DFT results

Crystal, Space group, System, measured, Functional, Remark, Result
ordered Sn0.5Ge0.5, #119, "As_{Ge}, biaxial ε_∥ = +1.5% on (001), 25% As", -, WC, -, DOS within ~0.4 eV of E_F 0.324 states/eV per atom
Sr3CrN3, P63/m, -, -, DFT (PBE), -, DOS within ~0.4 eV of E_F 0.267 states/eV per atom
Al4 Co1, #87, "(001) facet, d_slab = 7.5 Å", -, DFT (LDA), -, workfunction 4.27 eV
ilmenite CdSnO3, #148, -, band gap 3.07 eV (ilmenite), DFT (PBE), -, theoretical band gap 1.27 eV
TiNbO4, Cmmm, -, -, DFT (PBE), -, cell parameter a 6.682 Å; lattice constant b 6.821 Å; c lattice constant 2.988 Å; crystallographic density D_x 4.994 g cm⁻³; average nearest-neighbor distance ⟨d_NN⟩ 2.005 Å; shortest nearest-neighbor distance 1.990 Å
As1 Ca2 H1, #123, "neutral As_{i}, supercell size: 32 atoms, reference: pure elements", -, DFT (PBE), doubtful: it includes the strain energy of another functional's geometry, formation energy 1.70 eV
Ge2 S1 Se2 Sn1, #156, "neutral Sn_{Ge} (next to 3 S and 3 Se), supercell size: 24 atoms, reference: pure elements", -, LAK, doubtful: it includes the strain energy of another functional's geometry, formation energy -0.01 eV
As2 Mg1 O6, #136, "(100) facet, d_slab = 6.7 Å", -, DFT (r2SCAN), doubtful: it includes the strain energy of another functional's geometry, specific surface energy 0.69 J/m2
B2 V1, #65, -, -, DFT (PBEsol), -, DOS within ~0.4 eV of E_F 0.384 states/eV per atom; isotropically averaged Drude plasma energy 6.134 eV; orientationally averaged ρλ figure of merit 7.155 10⁻¹⁶ Ω m²
Hg1 Se6 Zn5, #6, -, -, DFT (r2SCAN), -, cell parameter a 7.047 Å; lattice constant b 4.058 Å; c lattice constant 9.975 Å
ScIn3O6, R3, -, -, DFT (PBE), -, electron effective mass 0.26 m₀
Bi2 Se1 Te2, #166, "two-dimensional crystal, 3L", -, HSE06@PBE, -, conduction band minimum below the vacuum level 4.52 eV
In, -, "(10-11)-oriented film, t ≈ 12 Å, outermost In atoms replaced with Sb", -, r2SCAN+rVV10, -, workfunction 4.69 eV
Y2Pd2Pb, P4/mbm, -, -, DFT (PBEsol), doubtful, DOS within ~0.2 eV of E_F 0.561 states/eV per atom
α-PbO2-type SnO2, #60, "(001) facet, d_slab = 7.9 Å", SnO2 (P42/mnm): electron affinity 4.8 eV, DFT (r2SCAN), -, conduction band minimum below the vacuum level 6.32 eV
zinc-blende BeSe, #216, "As_{Se}, 1 of 27 replaced", -, DFT (PBEsol), -, cell parameter a 5.141 Å; average bond length at the dopant site (4 nearest neighbors) 2.212 Å; lattice volume change on a per-atom basis -0.032 %
Li8S3O, Pm-3m, -, -, DFT (PBE), -, total (electronic + ionic) dielectric constant 12.0
Mg1 Pb1 S1 Se1, #160, -, -, hybrid DFT (HSE06), -, theoretical band gap 1.36 eV
B1 C1 Nb2 Sc2, #8, "Hf_{Sc} (site 3 of 3), doped with 12.5% hafnium", -, DFT (PBE), -, cell parameter a 11.19 Å; lattice constant b 6.502 Å; c lattice constant 6.477 Å; average bond length at the dopant site (3 nearest neighbors) 2.325 Å; lattice volume change on a per-atom basis -0.374 %
Co1 Cu1 Si2, #26, "(010) facet, d_slab = 5.6 Å", -, MACE-MPA-0 (machine-learned potential), -, specific surface energy 1.39 J/m2
α-quartz SiO2, #154, "(0001) facet, d_slab = 7.4 Å", SiO2 (amorphous): ionisation energy 9.4 eV, HSE06@PBE, -, valence band maximum below the vacuum level 9.82 eV
δ-GaSe, #186, -, volume 24.41 Å³/atom (diffraction), rev-vdW-DF2, -, mean atomic volume 25.0 Å³/atom
Ge1 Se1 Sn1 Te1, #6, -, -, rev-vdW-DF2, -, mean atomic volume 27.8 Å³/atom
Co3 Ge1 Pt5 Si7, #6, -, -, DFT (r2SCAN), -, DOS within ~0.4 eV of E_F 0.231 states/eV per atom